According to r2SCAN+rVV10 shifted to the HSE06 gap, Hf3ZrSe8 (R-3m) has a n⊥c (λ = 589 nm) of 4.73 and a real part of the refractive index for E ∥ c at 589 nm of 3.21.

According to r2SCAN+rVV10 shifted to the HSE06 gap, orthorhombic Rb2Se (rubidium selenide) (Pnma, no. 62) has an index of refraction along a at a wavelength of 589 nm of 2.01, a refractive index along the b axis at 589 nm of 2.00 and a real part of the refractive index for E ∥ c at 589 nm of 2.03.

According to r2SCAN+rVV10 shifted to the HSE06 gap, monoclinic C11H9AgCl4N2O2 (P21, no. 4) has a principal refractive index at 589 nm (axis inclined 16° to c) of 1.76, a refractive index along the b axis at 589 nm of 1.88 and a RI at 589 nm (vibration direction 28° from a) of 1.99.

At the r2SCAN shifted to the HSE06 gap + spin-orbit coupling level, HgBeTe2 (I-42d) shows a n⊥c (λ = 589 nm) of 3.65 and a real part of the refractive index for E ∥ c at 589 nm of 3.39.

According to r2SCAN shifted to the HSE06 gap + spin-orbit coupling, monoclinic BiSeI (bismuth selenoiodide) (P21/m, no. 11) has a refractive index along the b axis at 589 nm of 3.68, a RI at 589 nm (vibration direction 22° from a) of 3.62 and a principal refractive index at 589 nm (axis inclined 25° to c) of 3.61.

According to r2SCAN shifted to the HSE06 gap, tetragonal BaAgSF (P4/nmm, no. 129) has a n⊥c (λ = 589 nm) of 2.33 and a real part of the refractive index for E ∥ c at 589 nm of 2.27.

According to r2SCAN shifted to the HSE06 gap, rhombohedral Bi6IrO12 (R-3, no. 148) has a n⊥c (λ = 589 nm) of 2.67 and a real part of the refractive index for E ∥ c at 589 nm of 1.90.

According to r2SCAN+rVV10 shifted to the HSE06 gap, monoclinic C4H16I4N2O2Pb (P21/c, no. 14) has a refractive index at 589 nm normal to the bc plane of 2.12, a real part of the refractive index for E ∥ c at 589 nm of 2.22 and a refractive index along the b axis at 589 nm of 2.25.

According to r2SCAN shifted to the HSE06 gap, monoclinic TiNb2O7 (titanium niobium oxide) (Cm, no. 8) has a principal refractive index at 589 nm (axis inclined 7° to c) of 2.25, a refractive index along the b axis at 589 nm of 2.27 and an index of refraction at 589 nm approximately perpendicular to the bc-plane of 2.29. As measured, TiNb2O7 (alloy, C2/m) has a refractive index of 2.37 (at 589 nm, spectroscopic ellipsometry).

According to r2SCAN+rVV10 shifted to the HSE06 gap, Sr2ZnBiP (P21/m) has a refractive index along the b axis at 589 nm of 4.30, a principal refractive index at 589 nm (axis inclined 8° to c) of 3.74 and an index of refraction at 589 nm approximately perpendicular to the bc-plane of 4.25.

According to r2SCAN shifted to the HSE06 gap + spin-orbit coupling, orthorhombic Rb4BiF (Cmcm, no. 63) has an index of refraction along a at a wavelength of 589 nm of 2.35, a refractive index along the b axis at 589 nm of 2.36 and a real part of the refractive index for E ∥ c at 589 nm of 2.08.

According to r2SCAN+rVV10 shifted to the HSE06 gap, Na2PaPo3 (C2/m) has a refractive index n for 589 nm light polarised normal to (001) of 2.71, a refractive index along the b axis at 589 nm of 2.90 and an index of refraction along a at a wavelength of 589 nm of 2.91.

According to r2SCAN+rVV10 shifted to the HSE06 gap, C2H8CaO6P2 (C2/c) has a refractive index at 589 nm normal to the bc plane of 1.56, a refractive index along the b axis at 589 nm of 1.58 and a real part of the refractive index for E ∥ c at 589 nm of 1.58.

At the r2SCAN shifted to the HSE06 gap level, Sb3O7F (Cmmm) shows an index of refraction along a at a wavelength of 589 nm of 2.13, a refractive index along the b axis at 589 nm of 2.08 and a real part of the refractive index for E ∥ c at 589 nm of 2.04.

At the r2SCAN+U+rVV10 shifted to the HSE06 gap level, CaPbVCl6 (P-31c) shows a n⊥c (λ = 589 nm) of 1.93 and a real part of the refractive index for E ∥ c at 589 nm of 1.91.

At the r2SCAN+rVV10 shifted to the HSE06 gap level, tetragonal TmAgTe2 shows a n⊥c (λ = 589 nm) of 3.74 and a real part of the refractive index for E ∥ c at 589 nm of 3.70.

At the r2SCAN shifted to the HSE06 gap level, rhombohedral Li4Ti3S8 (R-3m, no. 166) shows a n⊥c (λ = 589 nm) of 3.92 and a real part of the refractive index for E ∥ c at 589 nm of 3.07.

At the r2SCAN shifted to the HSE06 gap + spin-orbit coupling level, monoclinic Bi4MgS7 (Cm, no. 8) shows a refractive index n for 589 nm light polarised normal to (001) of 3.92, an index of refraction along a at a wavelength of 589 nm of 4.22 and a refractive index along the b axis at 589 nm of 4.33.

At the r2SCAN shifted to the HSE06 gap + spin-orbit coupling level, rhombohedral PbIn2Br6 (R3, no. 146) shows a n⊥c (λ = 589 nm) of 2.29 and a real part of the refractive index for E ∥ c at 589 nm of 2.26.

According to r2SCAN shifted to the HSE06 gap, rhombohedral RaNiH6 (R-3m, no. 166) has a n⊥c (λ = 589 nm) of 2.12 and a real part of the refractive index for E ∥ c at 589 nm of 2.14.

According to r2SCAN shifted to the HSE06 gap, trigonal BaBeO2 (P3121, no. 152) has a n⊥c (λ = 589 nm) of 1.86 and a real part of the refractive index for E ∥ c at 589 nm of 1.88.

According to r2SCAN shifted to the HSE06 gap, monoclinic BaAg2SiSeS3 (Cm, no. 8) has a RI at 589 nm (vibration direction 5° from a) of 2.41, a refractive index along the b axis at 589 nm of 2.59 and a n (λ = 589 nm, E nearly ⊥ ab) of 2.60.

According to r2SCAN+rVV10 shifted to the HSE06 gap, SrHgBr4 (I41/a) has a n⊥c (λ = 589 nm) of 2.11 and a real part of the refractive index for E ∥ c at 589 nm of 2.03.

At the r2SCAN shifted to the HSE06 gap + spin-orbit coupling level, triclinic PbZnSn2Cl8 (P-1, no. 2) shows a n(589 nm) at 37° from the b axis of 2.19, a RI at 589 nm (vibration direction 32° from a) of 2.23 and a principal refractive index at 589 nm (axis inclined 28° to c) of 2.37.

According to r2SCAN+U+rVV10 shifted to the HSE06 gap, trigonal KSnVCl6 (P312, no. 149) has a n⊥c (λ = 589 nm) of 1.20 and a real part of the refractive index for E ∥ c at 589 nm of 1.85.

According to r2SCAN shifted to the HSE06 gap + spin-orbit coupling, orthorhombic Ba2SrTe3 (Immm, no. 71) has an index of refraction along a at a wavelength of 589 nm of 2.54, a refractive index along the b axis at 589 nm of 2.54 and a real part of the refractive index for E ∥ c at 589 nm of 2.55.

At the r2SCAN+rVV10 shifted to the HSE06 gap level, tetragonal Cs2ThBrCl5 (I4mm, no. 107) shows a n⊥c (λ = 589 nm) of 1.75 and a real part of the refractive index for E ∥ c at 589 nm of 1.76.

At the r2SCAN+rVV10 shifted to the HSE06 gap level, orthorhombic Y4N2Te3 (Pnna, no. 52) shows an index of refraction along a at a wavelength of 589 nm of 2.85, a refractive index along the b axis at 589 nm of 3.09 and a real part of the refractive index for E ∥ c at 589 nm of 3.07.

According to r2SCAN+rVV10 shifted to the HSE06 gap, C14H10CuN2O8 (P-1) has a RI at 589 nm (vibration direction 31° from a) of 1.53, a principal refractive index at 589 nm (axis inclined 11° to c) of 1.85 and a n(589 nm) at 39° from the b axis of 2.09.

At the r2SCAN shifted to the HSE06 gap level, Sr2YbRuO6 (P21/c) shows a principal refractive index at 589 nm (axis inclined 53° to c) of 2.34, a RI at 589 nm (vibration direction 18° from a) of 2.36 and a refractive index along the b axis at 589 nm of 2.37.

According to r2SCAN shifted to the HSE06 gap, RbKZrO3 (C2/c) has an index of refraction along a at a wavelength of 589 nm of 1.71, a refractive index n for 589 nm light polarised normal to (001) of 1.77 and a refractive index along the b axis at 589 nm of 1.79.

At the r2SCAN shifted to the HSE06 gap level, Ba3LuRuIrO9 (P63mc) shows a n⊥c (λ = 589 nm) of 1.58 and a real part of the refractive index for E ∥ c at 589 nm of 1.69.